First-principles data

[PBEsol] ordered Ga0.5Al0.5P0.5Sb0.5 (No. 156): bulk modulus = 62 GPa
[PBEsol] LiMnAs (lithium manganese arsenide) (No. 129), point defect Sn_As, doped with 25% tin (remark: not the ground state): density of electronic states g(E) within roughly 0.4 eV on either side of the Fermi level = 0.553 states/eV per atom, spin polarisation near the Fermi level = -16.78 %, total magnetic moment per cell = 8.796 Bohr magnetons, maximum local spin moment = 2.212 Bohr magnetons
[PBE] zirconium(IV) oxide, slab model of the (100) surface, roughly 8 Å in thickness, outermost O sites occupied by S: electron affinity = 5.10 eV
[PBE] columbium carbide, slab model of the (001) surface, roughly 11 angstroms thick: density of electronic states g(E) within roughly 0.2 eV on either side of the Fermi level = 0.370 states/eV per atom
[PBEsol] Mo3MnAl2 (P4mm): minimum optical phonon frequency ω_min at the Γ point (imaginary modes negative) = 113.0 cm^-1
[PBEsol] Y2Pt2SiTe (R3m), neutral Y vacancy (10-fold site), 24-atom cell: average displacement of first-nearest-neighbor atoms away from the defect site = -0.270 Å, maximum host-atom displacement = 0.982 Å
[rigid-ion Morse (force field)] beta-tridymite silicon(IV) oxide: atomic volume = 17.0 Å³ per atom; vs experimental value: volume = 15.23 Å³/atom (diffraction)
[PBEsol] strontium tin oxide (No. 74), neutral point defect v_Sr, 30-site supercell, all Δμ = 0 relative to the elemental phases: ΔEf = 9.29 eV
[PBEsol] La-Hg compound LaHg2 (No. 191), (11-20) facet, film thickness 5.0 Å: density of electronic states g(E) within roughly 0.2 eV on either side of the Fermi level = 1.386 states/eV per atom
[PBEsol] Y-Al-In compound YAlIn2 (No. 123): density of electronic states g(E) within roughly 0.4 eV on either side of the Fermi level = 0.417 states/eV per atom
[PBE] InVC2 (P3m1), N substituting for C (next to 1 V), 6.25% N (remark: doubtful): density of electronic states g(E) within roughly 0.4 eV on either side of the Fermi level = 0.434 states/eV per atom, spin polarisation near the Fermi level = 15.53 %
[LDA] CdInGaSe4 (cadmium indium gallium selenide) (No. 82): heat of formation = -0.56 eV/atom
[PET-OMat-S (machine-learned potential)] Li4C2P3N (Amm2): transverse sound velocity vt of the polycrystalline aggregate = 2.266 km s⁻¹, Debye temperature from elastic constants = 276.8 K
[PBE+D3(BJ)] ordered WS1.5Se0.5 (No. 160), point defect Cl_S (site 1 of 3), substitution level 1/12: unit-cell edge length a = 3.185 Å, lattice constant c = 36.93 Å, average distance from the dopant site to its 3 nearest neighbors = 2.541 Å, atomic volume change ΔΩ/Ω0 = 0.269 %
[LDA] AgLiS (silver lithium sulfide) (No. 63), (100) facet, film thickness 9.0 Å: surface formation energy = 0.44 J/m^2
[PBE0@PBE] Ge2N2O (Cmc21), (110) surface, 14.8 Å film: ionization potential = 7.90 eV
[r2SCAN+rVV10] Pd3B (palladium boride) (No. 62), (001) facet, film thickness 9.7 Å: electron work function = 5.01 eV
[PBEsol] Sc-Ag-Al compound ScAg2Al (No. 225), (110) facet, film thickness 4.6 Å: surface formation energy = 1.32 J/m^2
[r2SCAN] TaSiC2 (No. 156), point defect In_Ta, substitution level 1/9: energy of substitution = 1.24 eV
[PBE] TiAl (P-6m2): density of electronic states g(E) within roughly 0.2 eV on either side of the Fermi level = 1.285 states/eV per atom, mean Fermi velocity ⟨vF⟩ = 2.898 10⁵ m/s
[LDA] MnOF (No. 62), 2D slab, layer count 2: electron work function = 6.95 eV
[PBE] TiSSe, point defect As_S in a sheet, doped with 25% arsenic: electron work function = 5.81 eV
[LDA] zirconium silicon telluride (No. 129), 2D slab, layer count 2: cleavage energy Ecl = 0.43 J/m^2
[r2SCAN] Li3NbS4 (lithium niobium sulfide) (No. 215), point defect As_S, doped with 6.25% arsenic: unit-cell edge length a = 6.065 Å, average distance from the dopant site to its 4 nearest neighbors = 2.699 Å